Relaxed structures from a DFT study of Er on Si's site in HfSiO4 (I41/amd)

They can include metastable forms and reference structures, such as a clean host or a free molecule. Learned potentials proposed many of the starting structures, and made any amorphous part.

A periodic cell (ErHf16O64Si15, charge -1), relaxed in r2SCAN with forces of up to 0.14 eV/Å left:
96
Lattice="6.5812 -6.5812 5.9708 6.5812 6.5812 5.9708 -6.5812 -6.5812 5.9708" pbc="T T T"
O 1.214 -1.626 2.645
O -1.216 -1.541 2.651
Si 0.006 -1.624 3.722
Hf 3.174 1.645 3.759
O 3.283 -0.431 4.14
O 3.316 -2.863 4.156
O -0.017 -2.863 4.778
O 0.023 -0.444 4.844
Hf -0.025 -4.935 5.208
Si 3.3 -1.641 5.216
O -4.471 -4.946 5.571
O -2.081 -4.934 5.642
O 4.525 -4.931 5.634
O 2.062 -4.936 5.652
O 2.116 1.644 5.705
O 4.537 1.647 5.661
O 2.091 -1.68 6.298
O 4.513 -1.608 6.292
Hf 6.599 -1.643 6.614
Hf 6.597 4.941 6.62
Si -3.319 -4.937 6.711
Si 3.296 -4.937 6.683
Hf 0.003 -1.648 6.689
Si 3.334 1.644 6.748
O 6.662 -6.273 6.825
O 6.697 -3.59 6.811
O -0.049 -6.144 7.09
O -0.049 -3.726 7.092
O 6.597 0.438 7.131
O 6.602 2.855 7.13
O -3.347 -6.158 7.774
O 3.378 -6.135 7.784
O -3.352 -3.712 7.771
O 3.384 -3.74 7.786
O 3.332 0.421 7.816
O 3.328 2.866 7.818
Hf -3.314 -8.222 8.2
Hf 3.296 -8.235 8.198
Si -0.116 -4.935 8.175
Er 6.161 -4.916 8.221
Hf 3.296 -1.64 8.199
Si 6.591 1.647 8.213
O -1.23 -8.162 8.56
O 1.226 -8.112 8.569
O 1.227 -1.757 8.571
O 5.368 -1.769 8.62
O -1.228 -1.704 8.563
O 7.797 -1.658 8.616
O 1.103 -4.935 9.248
O -1.306 -4.935 9.261
O 5.361 1.648 9.281
O 7.77 1.645 9.331
O 7.772 -4.938 9.473
Si -0.005 -8.164 9.622
Si -0.003 -1.705 9.625
Hf 3.119 -4.938 9.678
Si 6.588 -1.668 9.692
Hf 3.296 1.644 9.711
Hf 9.857 1.646 9.709
O 5.04 -4.933 9.913
O 3.307 -9.429 10.103
O 3.223 -7.008 10.088
O 3.213 -2.866 10.091
O 9.863 -2.859 10.108
O 3.316 -0.446 10.1
O 9.9 -0.426 10.132
O -0.003 -9.416 10.606
O 0.004 -0.456 10.614
O -0.008 -6.974 10.739
O -0.007 -2.895 10.74
O 6.557 -0.428 10.747
O 6.609 -2.848 10.814
Hf 0.05 -11.517 11.108
Si 3.289 -8.205 11.175
Hf -0.033 -4.934 11.201
Si 3.287 -1.668 11.175
Si 9.881 -1.651 11.187
Hf 6.584 -4.938 11.323
O 2.167 -4.939 11.588
O 2.081 -8.188 12.248
O 4.749 -4.942 12.238
O 2.079 -1.671 12.249
O 4.502 -8.185 12.251
O 4.501 -1.693 12.25
O 11.092 -1.687 12.264
O 8.67 -1.613 12.267
Hf 6.583 -1.643 12.658
Si 3.288 -4.938 12.789
O 6.75 -6.202 13.171
O 6.745 -3.671 13.171
O 3.121 -6.164 13.847
O 3.123 -3.708 13.842
Hf 3.268 -8.23 14.172
Si 6.597 -4.936 14.175
O 5.346 -4.938 15.206
O 7.821 -4.936 15.255

A periodic cell (ErHf16O64Si15, charge +1), relaxed in r2SCAN with forces of up to 0.37 eV/Å left:
96
Lattice="6.5812 -6.5812 5.9708 6.5812 6.5812 5.9708 -6.5812 -6.5812 5.9708" pbc="T T T"
O 1.22 -1.638 2.629
O -1.221 -1.523 2.683
Si 0.026 -1.621 3.726
Hf 3.175 1.645 3.725
O 3.304 -2.865 4.124
O 3.272 -0.426 4.146
O 0.01 -2.864 4.777
O 0.075 -0.437 4.853
Hf -0.016 -4.939 5.186
Si 3.302 -1.653 5.208
O -4.477 -4.968 5.587
O -2.082 -4.942 5.64
O 4.515 -4.921 5.615
O 4.551 1.647 5.649
O 2.053 -4.938 5.658
O 2.196 1.635 5.733
O 2.101 -1.693 6.309
O 4.516 -1.633 6.289
Hf 6.607 -1.65 6.623
Si -3.319 -4.94 6.71
Si 3.297 -4.945 6.661
Hf 0.002 -1.664 6.689
Hf 6.593 4.982 6.652
Si 3.414 1.638 6.782
O 6.552 -6.201 6.95
O 6.676 -3.63 6.896
O -0.082 -6.15 7.077
O -0.085 -3.724 7.078
O 6.587 0.436 7.123
O 6.596 2.864 7.123
O -3.352 -6.15 7.789
O 3.404 -6.119 7.807
O 3.437 -3.776 7.814
O -3.353 -3.715 7.772
O 3.381 0.411 7.826
O 3.367 2.858 7.832
Si -0.207 -4.937 8.135
Hf 3.298 -8.259 8.195
Hf -3.303 -8.2 8.189
Hf 3.303 -1.633 8.197
Si 6.61 1.65 8.203
Er 5.978 -4.826 8.332
O -1.225 -8.18 8.569
O 1.221 -8.139 8.562
O 5.38 -1.833 8.629
O -1.218 -1.685 8.572
O 1.228 -1.725 8.576
O 7.812 -1.631 8.605
O 1.019 -4.931 9.212
O -1.356 -4.935 9.251
O 5.397 1.644 9.293
O 7.833 1.638 9.273
O 7.709 -4.937 9.488
Si 0 -8.181 9.637
Hf 2.912 -4.956 9.586
Si 0.002 -1.686 9.648
Si 6.611 -1.677 9.692
Hf 3.32 1.632 9.735
Hf 9.903 1.647 9.689
O 3.3 -9.433 10.098
O 3.168 -6.998 10.078
O 3.206 -2.919 10.095
O 9.852 -2.865 10.106
O 3.322 -0.478 10.085
O 9.899 -0.421 10.096
O 4.888 -5.052 10.368
O 0.019 -9.419 10.655
O -0.003 -6.973 10.733
O -0.003 -2.895 10.74
O 0.019 -0.453 10.68
O 6.573 -0.442 10.746
O 6.622 -2.883 10.797
Hf 0.055 -11.521 11.174
Si 3.28 -8.208 11.163
Hf -0.078 -4.927 11.208
Si 3.284 -1.69 11.168
Si 9.881 -1.642 11.175
Hf 6.836 -4.943 11.371
O 2.112 -4.964 11.551
O 4.678 -4.646 11.792
O 4.514 -8.18 12.219
O 4.506 -1.683 12.238
O 2.088 -8.198 12.257
O 2.079 -1.664 12.251
O 11.088 -1.672 12.264
O 8.67 -1.611 12.262
Si 3.23 -4.925 12.701
Hf 6.577 -1.634 12.659
O 6.643 -6.16 13.149
O 6.708 -3.7 13.167
O 3.318 -6.155 13.721
O 3.282 -3.715 13.747
Hf 3.285 -8.244 14.155
Si 6.629 -4.934 14.224
O 5.373 -4.928 15.235
O 7.856 -4.961 15.264

A periodic cell (ErHf16O64Si15, charge +3), relaxed in r2SCAN with forces of up to 0.26 eV/Å left:
96
Lattice="6.5812 -6.5812 5.9708 6.5812 6.5812 5.9708 -6.5812 -6.5812 5.9708" pbc="T T T"
O -1.196 -1.566 2.591
O 1.202 -1.596 2.62
O 1.405 1.326 3.575
Si -0.01 -1.619 3.719
Hf 3.424 1.499 3.886
O 3.272 -2.939 4.14
O 3.347 -0.527 4.158
O -0.022 -2.874 4.758
O -0.074 -0.457 4.846
Hf 0.003 -4.922 5.226
Si 3.25 -1.731 5.224
O 4.438 -5.122 5.523
O -2.203 -4.955 5.575
O 2.033 -4.963 5.624
O 4.609 1.599 5.684
O 2.173 1.629 5.752
O -4.826 -4.971 6.136
O 2.038 -1.693 6.302
O 4.462 -1.642 6.3
Hf 6.46 -1.447 6.626
Si 3.27 -4.988 6.676
Hf -0.015 -1.641 6.709
Hf 6.588 4.789 6.735
Si -3.288 -5.048 6.753
Si 3.401 1.626 6.77
O 5.968 -3.819 6.91
O -0.033 -6.147 7.118
O -0.045 -3.713 7.105
O 6.641 0.47 7.095
O 6.615 2.847 7.12
O 3.289 -3.751 7.742
O -3.141 -6.231 7.829
O 3.267 -6.172 7.798
O -3.284 -3.781 7.831
O 3.362 0.406 7.833
O 3.41 2.854 7.821
O 5.796 -5.144 7.877
Er 7.715 -3.884 8.13
Hf -3.27 -8.283 8.2
Hf 3.279 -8.231 8.207
Si -0.004 -4.926 8.183
Hf 3.249 -1.681 8.209
Si 6.623 1.647 8.213
O -1.204 -8.267 8.596
O 1.221 -8.218 8.616
O 7.748 -1.695 8.56
O 5.348 -1.577 8.586
O -1.196 -1.584 8.67
O 1.211 -1.593 8.65
O 5.373 -4.868 9.149
O -1.167 -4.907 9.31
O 1.222 -4.918 9.255
O 5.405 1.62 9.275
O 7.823 1.621 9.275
Hf 3.369 1.624 9.629
Hf 9.856 1.6 9.65
Si -0.002 -8.21 9.673
Hf 3.234 -4.96 9.665
Si 6.531 -1.607 9.695
Si 0.023 -1.582 9.754
O 3.257 -9.494 10.125
O 3.265 -7.047 10.133
O 3.285 -2.864 10.07
O 9.827 -2.913 10.092
O 9.821 -0.484 10.063
O 3.236 -0.41 10.155
O 6.649 -2.943 10.604
O -0.017 -6.976 10.743
O -0.022 -9.4 10.795
O 0.027 -2.84 10.787
O 6.578 -0.438 10.791
O 0.01 -0.402 10.921
Hf -0.117 -11.461 11.028
Hf 0.074 -4.898 11.144
Si 3.249 -8.279 11.205
Hf 6.733 -5 11.198
Si 3.288 -1.667 11.185
Si 9.856 -1.69 11.176
O 4.575 -4.942 11.491
O 2.122 -4.935 11.573
O 4.535 -1.707 12.227
O 11.098 -1.667 12.238
O 2.015 -8.349 12.294
O 4.471 -8.269 12.296
O 2.081 -1.672 12.287
O 8.656 -1.67 12.274
Si 3.381 -4.941 12.614
Hf 6.586 -1.645 12.692
O 6.648 -6.155 13.1
O 6.663 -3.713 13.057
O 3.336 -6.168 13.7
O 3.341 -3.751 13.723
Si 6.652 -4.916 14.14
Hf 3.394 -8.168 14.18
O 5.395 -4.924 15.187
O 7.828 -4.91 15.295

A periodic cell (ErHf16O64Si15, atomic moments summing to 1 μB), relaxed in r2SCAN with forces of up to 0.38 eV/Å left:
96
Lattice="6.5812 -6.5812 5.9708 6.5812 6.5812 5.9708 -6.5812 -6.5812 5.9708" pbc="T T T"
O 1.216 -1.635 2.638
O -1.219 -1.535 2.668
Si 0.016 -1.623 3.726
Hf 3.168 1.644 3.736
O 3.314 -2.862 4.147
O 3.275 -0.427 4.146
O -0.006 -2.867 4.778
O 0.061 -0.451 4.858
Hf -0.021 -4.936 5.199
Si 3.304 -1.645 5.218
O -4.464 -4.967 5.569
O -2.076 -4.939 5.645
O 4.529 -4.924 5.639
O 2.065 -4.933 5.656
O 2.136 1.637 5.713
O 4.529 1.648 5.65
O 2.1 -1.691 6.311
O 4.52 -1.619 6.292
Hf 6.612 -1.633 6.615
Hf 6.598 4.967 6.644
Si -3.318 -4.939 6.709
Si 3.298 -4.943 6.683
Hf 0.005 -1.659 6.691
O 6.753 -3.585 6.82
Si 3.356 1.64 6.758
O 6.622 -6.237 6.884
O -0.058 -6.147 7.084
O -0.058 -3.726 7.087
O 6.586 0.442 7.129
O 6.59 2.865 7.13
O -3.348 -6.152 7.784
O 3.375 -6.134 7.798
O 3.424 -3.761 7.81
O -3.349 -3.714 7.771
O 3.35 0.416 7.818
O 3.337 2.859 7.822
Hf -3.312 -8.205 8.199
Hf 3.297 -8.246 8.201
Si -0.146 -4.937 8.161
Er 6.072 -4.832 8.228
Hf 3.303 -1.639 8.2
Si 6.596 1.654 8.21
O -1.231 -8.164 8.564
O 1.222 -8.132 8.562
O 5.381 -1.815 8.617
O -1.221 -1.695 8.572
O 1.232 -1.736 8.578
O 7.808 -1.635 8.614
O 1.079 -4.932 9.231
O -1.322 -4.932 9.259
O 5.375 1.647 9.288
O 7.797 1.641 9.306
O 7.737 -4.929 9.472
Si -0.004 -8.169 9.625
Si 0.002 -1.692 9.639
Hf 3.031 -4.953 9.661
Si 6.602 -1.672 9.692
Hf 3.312 1.638 9.724
Hf 9.875 1.649 9.707
O 5.011 -5.028 10.023
O 3.308 -9.432 10.103
O 3.193 -7.003 10.095
O 3.219 -2.897 10.104
O 9.858 -2.862 10.107
O 3.329 -0.465 10.09
O 9.901 -0.424 10.122
O 0.001 -9.417 10.618
O 0.011 -0.45 10.648
O -0.004 -6.971 10.734
O -0.005 -2.889 10.744
O 6.56 -0.434 10.746
O 6.613 -2.862 10.807
Hf 0.066 -11.516 11.143
Si 3.289 -8.209 11.174
Hf -0.067 -4.925 11.2
Si 3.288 -1.677 11.175
Si 9.882 -1.649 11.185
Hf 6.693 -4.948 11.319
O 2.112 -4.946 11.585
O 4.672 -4.852 12.029
O 4.513 -8.183 12.241
O 2.09 -8.183 12.256
O 2.079 -1.664 12.25
O 4.502 -1.691 12.251
O 11.091 -1.678 12.268
O 8.668 -1.618 12.265
Hf 6.578 -1.638 12.658
Si 3.225 -4.928 12.763
O 6.675 -6.179 13.156
O 6.693 -3.695 13.157
O 3.208 -6.158 13.806
O 3.176 -3.707 13.815
Hf 3.278 -8.24 14.164
Si 6.614 -4.937 14.199
O 5.357 -4.933 15.219
O 7.839 -4.947 15.255

A periodic cell (ErHf16O64Si15, atomic moments summing to 1 μB), relaxed in r2SCAN with forces of up to 0.21 eV/Å left:
96
Lattice="6.5812 -6.5812 5.9708 6.5812 6.5812 5.9708 -6.5812 -6.5812 5.9708" pbc="T T T"
O -1.238 -1.576 2.689
O 1.2 -1.589 2.651
Si -0.003 -1.616 3.738
Hf 3.21 1.647 3.783
O 3.325 -2.845 4.162
O 3.276 -0.42 4.171
O -0.008 -2.858 4.802
O 0.074 -0.474 4.884
Hf -0.011 -4.915 5.249
Si 3.319 -1.635 5.241
O -4.483 -5.009 5.576
O 4.507 -4.951 5.624
O -2.076 -4.933 5.667
O 2.071 -4.893 5.68
O 2.079 1.63 5.745
O 4.515 1.658 5.667
O 2.118 -1.7 6.34
O 4.548 -1.58 6.303
O 6.742 -3.386 6.44
Si 3.308 -4.959 6.728
Si -3.322 -4.943 6.718
Hf 0.008 -1.667 6.699
Hf 6.606 -1.393 6.743
Hf 6.57 5.063 6.705
Si 3.317 1.643 6.766
O 6.557 -6.088 6.948
O -0.009 -6.148 7.115
O -0.015 -3.727 7.129
O 6.561 0.562 7.185
O 6.562 2.965 7.158
O 3.258 -6.171 7.797
O -3.329 -6.139 7.814
O 3.516 -3.757 7.824
O -3.384 -3.702 7.766
O 3.363 0.411 7.827
O 3.316 2.862 7.84
Hf -3.323 -8.198 8.221
Hf 3.287 -8.219 8.218
Si -0.031 -4.945 8.21
Er 6.309 -4.426 8.18
Hf 3.286 -1.656 8.216
Si 6.572 1.786 8.255
O 1.204 -8.155 8.582
O -1.24 -8.116 8.584
O 5.412 -1.795 8.597
O -1.218 -1.684 8.591
O 1.23 -1.708 8.603
O 7.785 -1.67 8.629
O -1.242 -4.937 9.288
O 1.187 -4.931 9.287
O 5.36 1.701 9.328
O 7.782 1.701 9.334
O 7.815 -4.891 9.487
Si -0.018 -8.163 9.636
O 5.201 -5.216 9.637
Si -0.001 -1.705 9.658
Si 6.589 -1.645 9.732
Hf 3.296 1.639 9.721
Hf 9.858 1.659 9.736
Hf 3.242 -4.97 9.823
O 3.246 -9.451 10.148
O 3.206 -7.031 10.129
O 3.264 -2.874 10.128
O 9.893 -2.853 10.114
O 3.339 -0.459 10.097
O 9.852 -0.426 10.135
O -0.095 -9.581 10.415
O 0.001 -0.482 10.698
O 0.009 -7.031 10.8
O -0.014 -2.878 10.766
O 6.533 -2.881 10.77
O 6.56 -0.416 10.767
Hf 0.015 -11.62 11.073
Si 3.27 -8.225 11.212
Hf -0.042 -4.863 11.188
Si 3.283 -1.655 11.201
Si 9.866 -1.649 11.203
Hf 6.568 -4.995 11.257
O 2.018 -4.932 11.66
O 4.466 -4.896 11.783
O 4.5 -8.223 12.272
O 2.073 -8.122 12.298
O 4.492 -1.657 12.281
O 8.634 -1.675 12.258
O 2.06 -1.621 12.265
O 11.076 -1.635 12.286
Hf 6.565 -1.647 12.679
Si 3.217 -4.917 12.77
O 6.58 -6.188 13.109
O 6.575 -3.707 13.137
O 3.199 -6.144 13.831
O 3.198 -3.695 13.834
Hf 3.304 -8.222 14.191
Si 6.571 -4.959 14.162
O 5.333 -5.021 15.208
O 7.813 -5.018 15.205

A periodic cell (ErHf16O64Si15, charge -1), relaxed in r2SCAN with forces of up to 0.10 eV/Å left:
96
Lattice="6.5812 -6.5812 5.9708 6.5812 6.5812 5.9708 -6.5812 -6.5812 5.9708" pbc="T T T"
O -1.215 -1.589 2.653
O 1.217 -1.588 2.654
Si 0.001 -1.631 3.725
Hf 3.311 1.644 3.832
O 3.294 -2.858 4.153
O 3.328 -0.432 4.152
O 0.001 -2.866 4.787
O -0.001 -0.443 4.838
Hf 0 -4.938 5.224
Si 3.297 -1.642 5.224
O -4.494 -4.939 5.609
O 4.496 -4.935 5.611
O -2.072 -4.937 5.66
O 2.073 -4.939 5.66
O 4.537 1.644 5.676
O 2.092 1.648 5.838
O 2.08 -1.643 6.294
O 4.506 -1.615 6.297
Hf 6.582 -1.628 6.616
Hf 6.582 4.913 6.614
Si -3.306 -4.938 6.723
Si 3.307 -4.937 6.723
Hf 0.001 -1.661 6.689
O 6.58 -6.305 6.767
O 6.588 -3.572 6.771
Si 3.353 1.644 6.799
O 0 -6.144 7.102
O 0 -3.731 7.102
O 6.582 0.433 7.148
O 6.583 2.854 7.149
O -3.347 -6.154 7.794
O 3.351 -6.154 7.794
O -3.348 -3.722 7.794
O 3.347 -3.722 7.795
O 3.378 0.417 7.855
O 3.381 2.87 7.857
Hf -3.304 -8.214 8.21
Hf 3.306 -8.214 8.209
Si 0 -4.938 8.194
Er 6.578 -4.941 8.209
Hf 3.305 -1.661 8.209
Si 6.582 1.643 8.225
O -1.226 -8.14 8.562
O 1.228 -8.14 8.563
O -1.226 -1.737 8.562
O 1.228 -1.737 8.561
O 5.366 -1.705 8.624
O 7.798 -1.702 8.624
O -1.211 -4.938 9.27
O 1.211 -4.938 9.27
O 5.375 1.643 9.316
O 7.788 1.643 9.317
Si 0 -8.167 9.619
O 7.947 -4.944 9.648
Si 0.001 -1.709 9.618
O 5.214 -4.934 9.652
Si 6.583 -1.663 9.695
Hf 3.305 1.644 9.73
Hf 9.859 1.644 9.73
Hf 3.27 -4.937 9.804
O 3.289 -9.439 10.124
O 3.258 -7.013 10.123
O 3.256 -2.861 10.122
O 9.905 -2.861 10.122
O 3.289 -0.436 10.124
O 9.877 -0.436 10.125
O -0.001 -9.428 10.58
O 0.002 -0.446 10.576
O 0 -6.983 10.743
O 0.001 -2.892 10.743
O 6.585 -2.851 10.808
O 6.582 -0.429 10.759
Hf 0.001 -11.519 11.088
Si 3.287 -8.223 11.195
Hf 0 -4.938 11.194
Si 3.287 -1.651 11.194
Si 9.878 -1.652 11.195
Hf 6.582 -4.937 11.301
O 2.046 -4.937 11.646
O 4.492 -4.938 11.814
O 2.077 -8.194 12.266
O 4.502 -8.225 12.265
O 2.077 -1.681 12.267
O 4.503 -1.651 12.265
O 11.088 -1.683 12.266
O 8.662 -1.649 12.266
Hf 6.582 -1.633 12.66
Si 3.229 -4.938 12.771
O 6.584 -6.18 13.14
O 6.583 -3.695 13.14
O 3.201 -6.165 13.828
O 3.201 -3.711 13.828
Hf 3.277 -8.242 14.18
Si 6.582 -4.937 14.18
O 5.34 -4.938 15.22
O 7.824 -4.936 15.22

A periodic cell (ErHf16O64Si15, charge -1), relaxed in r2SCAN with forces of up to 0.60 eV/Å left:
96
Lattice="6.5812 -6.5812 5.9708 6.5812 6.5812 5.9708 -6.5812 -6.5812 5.9708" pbc="T T T"
O -1.21 -1.588 2.637
O 1.214 -1.521 2.619
Si 0.007 -1.607 3.705
Hf 3.342 1.674 3.824
O 3.279 -2.828 4.124
O 3.346 -0.406 4.139
O 0.027 -2.835 4.769
O 0.007 -0.389 4.784
Hf 0.008 -4.921 5.206
Si 3.308 -1.62 5.207
O -4.5 -4.933 5.615
O -2.067 -4.925 5.645
O 2.075 -4.929 5.645
O 4.485 -4.878 5.571
O 4.555 1.665 5.664
O 2.104 1.647 5.845
O 2.09 -1.604 6.271
O 4.519 -1.621 6.281
Hf 6.595 -1.669 6.638
Hf 6.59 4.885 6.581
O 6.454 -6.352 6.665
Si -3.298 -4.913 6.712
Si 3.316 -4.912 6.703
Hf 0.015 -1.634 6.664
O 6.591 -3.623 6.841
Si 3.373 1.657 6.791
O 0.011 -6.129 7.093
O 0.011 -3.715 7.079
O 6.592 0.422 7.136
O 6.601 2.847 7.134
O -3.365 -6.125 7.791
O 3.387 -6.132 7.772
O -3.306 -3.695 7.777
O 3.327 -3.702 7.779
O 3.405 0.431 7.848
O 3.394 2.884 7.848
Hf -3.292 -8.196 8.194
Hf 3.317 -8.201 8.196
Er 6.661 -5.101 8.209
Si 0.023 -4.917 8.178
Hf 3.321 -1.647 8.194
Si 6.593 1.634 8.209
O 1.245 -1.753 8.522
O -1.209 -1.731 8.535
O -1.215 -8.145 8.569
O 1.235 -8.147 8.566
O 5.377 -1.682 8.616
O 7.816 -1.676 8.62
O -1.185 -4.923 9.258
O 1.235 -4.927 9.252
O 5.386 1.661 9.302
O 7.801 1.654 9.3
Si 0.012 -8.169 9.63
O 5.252 -4.81 9.598
Si 0.025 -1.705 9.583
O 7.995 -4.807 9.665
Si 6.594 -1.643 9.687
Hf 3.311 1.661 9.721
Hf 9.867 1.666 9.707
Hf 3.309 -4.912 9.775
O 3.294 -9.421 10.116
O 3.281 -6.991 10.102
O 3.265 -2.84 10.114
O 9.927 -2.833 10.105
O 3.294 -0.416 10.109
O 9.899 -0.412 10.114
O 0.06 -0.419 10.493
O 0.008 -9.413 10.628
O 0.012 -6.981 10.741
O 0.016 -2.883 10.718
O 6.586 -0.4 10.744
O 6.596 -2.801 10.829
Hf -0.008 -11.52 11.085
Si 3.298 -8.2 11.179
Hf 0.027 -4.948 11.182
Si 3.296 -1.628 11.182
Si 9.888 -1.631 11.182
Hf 6.606 -4.878 11.278
O 2.066 -4.924 11.624
O 4.508 -4.933 11.769
O 4.521 -8.196 12.24
O 2.088 -8.186 12.256
O 2.084 -1.656 12.252
O 11.095 -1.703 12.25
O 4.507 -1.615 12.262
O 8.674 -1.615 12.259
Si 3.252 -4.923 12.744
Hf 6.593 -1.612 12.655
O 6.594 -6.161 13.123
O 6.588 -3.678 13.126
O 3.227 -6.145 13.807
O 3.222 -3.69 13.796
Hf 3.293 -8.222 14.163
Si 6.597 -4.922 14.166
O 5.352 -4.907 15.205
O 7.837 -4.897 15.207

A periodic cell (ErHf16O64Si15, charge -1), relaxed in r2SCAN with forces of up to 0.11 eV/Å left:
96
Lattice="6.5812 -6.5812 5.9708 6.5812 6.5812 5.9708 -6.5812 -6.5812 5.9708" pbc="T T T"
O 1.211 -1.623 2.643
O -1.22 -1.545 2.656
Si 0.005 -1.625 3.723
Hf 3.176 1.645 3.763
O 3.281 -0.431 4.143
O 3.316 -2.862 4.157
O -0.015 -2.867 4.777
O 0.033 -0.453 4.852
Hf -0.022 -4.937 5.209
Si 3.3 -1.641 5.218
O -4.466 -4.959 5.567
O -2.077 -4.937 5.645
O 4.532 -4.928 5.645
O 2.067 -4.931 5.651
O 2.109 1.641 5.712
O 4.531 1.648 5.659
O 2.093 -1.683 6.303
O 4.514 -1.611 6.292
Hf 6.601 -1.634 6.609
Hf 6.594 4.947 6.626
Si -3.317 -4.938 6.711
Si 3.297 -4.94 6.689
Hf 0.004 -1.651 6.69
Si 3.331 1.643 6.749
O 6.659 -6.264 6.833
O 6.737 -3.577 6.793
O -0.042 -6.144 7.089
O -0.044 -3.727 7.092
O 6.593 0.441 7.131
O 6.595 2.86 7.133
O -3.349 -6.156 7.779
O 3.356 -6.143 7.783
O -3.352 -3.711 7.768
O 3.392 -3.744 7.793
O 3.336 0.418 7.816
O 3.329 2.863 7.82
Hf -3.317 -8.219 8.202
Hf 3.293 -8.234 8.199
Si -0.108 -4.936 8.176
Er 6.181 -4.883 8.209
Hf 3.299 -1.644 8.2
Si 6.589 1.65 8.213
O -1.233 -8.154 8.558
O 1.223 -8.117 8.565
O 1.23 -1.751 8.576
O 5.375 -1.777 8.611
O -1.226 -1.706 8.564
O 7.803 -1.653 8.621
O 1.11 -4.933 9.248
O -1.301 -4.935 9.261
O 5.362 1.646 9.284
O 7.772 1.64 9.329
O 7.778 -4.938 9.477
Si -0.008 -8.162 9.618
Si -0.003 -1.701 9.628
Hf 3.128 -4.945 9.694
Si 6.59 -1.669 9.691
Hf 3.3 1.64 9.711
Hf 9.858 1.647 9.713
O 5.054 -4.986 9.885
O 3.303 -9.434 10.107
O 3.214 -7.014 10.091
O 3.231 -2.874 10.099
O 9.867 -2.859 10.107
O 3.32 -0.453 10.096
O 9.902 -0.424 10.133
O -0.013 -9.416 10.595
O 0.001 -0.452 10.618
O -0.007 -6.974 10.736
O -0.008 -2.891 10.743
O 6.555 -0.431 10.747
O 6.597 -2.854 10.806
Hf 0.053 -11.514 11.106
Si 3.289 -8.209 11.177
Hf -0.034 -4.929 11.199
Si 3.289 -1.669 11.177
Si 9.881 -1.651 11.188
Hf 6.575 -4.944 11.317
O 2.143 -4.941 11.599
O 4.506 -8.189 12.249
O 4.715 -4.903 12.189
O 2.077 -1.67 12.247
O 2.085 -8.18 12.253
O 4.499 -1.685 12.256
O 11.09 -1.684 12.267
O 8.666 -1.621 12.262
Hf 6.581 -1.644 12.656
Si 3.275 -4.93 12.789
O 6.717 -6.197 13.167
O 6.732 -3.672 13.168
O 3.139 -6.161 13.845
O 3.114 -3.705 13.849
Hf 3.27 -8.23 14.172
Si 6.596 -4.933 14.176
O 5.345 -4.933 15.209
O 7.823 -4.941 15.25

A periodic cell (ErHf16O64Si15, atomic moments summing to 1 μB), relaxed in r2SCAN with forces of up to 0.30 eV/Å left:
96
Lattice="6.5812 -6.5812 5.9708 6.5812 6.5812 5.9708 -6.5812 -6.5812 5.9708" pbc="T T T"
O -1.21 -1.612 2.638
O 1.229 -1.552 2.688
Si -0.014 -1.621 3.733
Hf 3.531 1.617 3.728
O 1.533 1.442 3.988
O 3.398 -0.436 4.127
O 3.292 -2.864 4.15
O -0.007 -2.87 4.781
O -0.085 -0.464 4.881
Hf 0.009 -4.934 5.204
Si 3.287 -1.635 5.211
O 4.456 -5.011 5.568
O 4.499 1.631 5.632
O -4.534 -4.902 5.652
O -2.071 -4.911 5.652
O 2.067 -4.938 5.651
O 1.954 1.722 5.954
O 2.058 -1.616 6.272
O 4.479 -1.568 6.296
Hf 6.543 -1.596 6.594
Si -3.297 -4.952 6.693
Si 3.31 -4.941 6.713
Hf -0.011 -1.662 6.702
Hf 6.576 5.015 6.671
O 6.302 -3.556 6.783
Si 3.345 1.652 6.781
O 6.609 -6.169 6.947
O 0.04 -6.144 7.086
O 0.051 -3.723 7.095
O 6.588 0.454 7.136
O 6.58 2.884 7.133
O -3.309 -6.155 7.788
O 3.342 -6.145 7.798
O -3.46 -3.776 7.828
O 3.354 -3.707 7.764
O 3.341 0.431 7.837
O 3.37 2.878 7.831
Hf -3.292 -8.243 8.205
Hf 3.313 -8.202 8.198
Si 0.131 -4.936 8.166
Er 7.078 -4.669 8.246
Hf 3.292 -1.65 8.203
Si 6.565 1.673 8.21
O -1.213 -8.145 8.555
O 1.235 -8.135 8.558
O 7.755 -1.871 8.596
O -1.241 -1.725 8.597
O 1.211 -1.675 8.584
O 5.333 -1.627 8.634
O -1.1 -4.919 9.229
O 1.308 -4.928 9.266
O 5.357 1.646 9.301
O 7.78 1.653 9.297
O 5.424 -4.927 9.471
Si 0.011 -8.159 9.62
Hf 3.41 -4.933 9.714
Si -0.008 -1.678 9.657
Si 6.553 -1.673 9.692
Hf 9.842 1.63 9.725
Hf 3.279 1.653 9.712
O 3.273 -9.434 10.107
O 3.309 -7.002 10.129
O 3.285 -2.859 10.106
O 9.922 -2.911 10.124
O 9.817 -0.48 10.081
O 3.259 -0.415 10.136
O 0.025 -9.409 10.602
O -0.003 -6.961 10.734
O -0.02 -0.442 10.682
O 6.615 -0.437 10.744
O 0.009 -2.876 10.755
O 6.575 -2.879 10.789
Hf -0.066 -11.511 11.141
Si 3.277 -8.227 11.191
Hf 0.067 -4.899 11.201
Si 9.876 -1.679 11.182
Si 3.281 -1.649 11.189
Hf 6.479 -4.963 11.32
O 2.056 -4.927 11.62
O 4.453 -4.942 11.704
O 4.47 -8.283 12.298
O 2.055 -8.211 12.259
O 2.077 -1.666 12.281
O 8.666 -1.676 12.259
O 4.507 -1.648 12.253
O 11.091 -1.641 12.252
Si 3.224 -4.942 12.736
Hf 6.591 -1.638 12.654
O 6.504 -6.174 13.158
O 6.509 -3.698 13.154
O 3.213 -6.173 13.788
O 3.239 -3.726 13.803
Hf 3.272 -8.232 14.176
Si 6.556 -4.933 14.205
O 5.321 -4.944 15.25
O 7.8 -4.939 15.239
